Formula & Symmetry & Method & Hole effective mass (harmonic mean over directions) [m0] & measured \\
\hline
wurtzite InP & P6_3mc, hexagonal & AM05 & 0.146 & InP (P63mc): hole mass 0.81 m_e (nanostructure, along c, magneto-photoluminescence up to 29 T) \\